Calculated properties

r2SCANh predicts that monoclinic LiBO$_{2}$ (lithium metaborate) (Pc, #7) has a calculated band gap of 7.14 eV. When LiBO2 (P21/c) is measured, the optical gap is 7.56 eV (vacuum-UV transmission cutoff). r2SCAN+D4 predicts that triclinic Cl$_{3}$H$_{4}$P (P-1, #2) has a formation energy from the elements of -0.47 eV atom⁻¹.